crystal & symmetry & case & experiment & method & result \\
\hline
Ti2N & P-31m & - & - & r2SCAN & magnetic moment 0.0 μ_B/atom \\
SrOs2Sb2 & I4/mmm & spin-restricted & - & r2SCAN & bulk modulus 94 GPa \\
GdV2Ru4Si2 & P4/nmm & - & - & r2SCAN & rigidity modulus 103 GPa; elastic modulus 262 GPa \\
Pd3Bi2 & Pmmn & - & - & r2SCAN & bulk modulus 110 GPa \\
NiCoSe2 & P4/nmm & - & - & r2SCAN & formation energy -0.2 eV atom⁻¹ \\
RaAl2Se4 & I422 & - & - & HSE06 & calculated bandgap 4.1 eV \\
Zr7Mn2Te2 & Imm2 & - & - & r2SCAN & rigidity modulus 45 GPa; elastic modulus 117 GPa \\
CuIrTe2 & P-3m1 & - & - & r²SCAN+D4 & formation energy -0.1 eV atom⁻¹ \\
Fe6Zn2C & P4/mmm & - & - & r2SCAN & formation energy 0.1 eV atom⁻¹ \\
Na2Nb4O11 & P1 & - & Na2Nb4O11 (C2/c): band gap 3.6 eV (powder) & r²SCANh & calculated bandgap 4.0 eV \\
BaAu2GeSe4 & I222 & - & - & r²SCAN+rVV10 & magnetic moment 0.0 μ_B/atom \\
AuVS2 & P63/mmc & spin-restricted & - & r2SCAN & formation energy -0.8 eV atom⁻¹ \\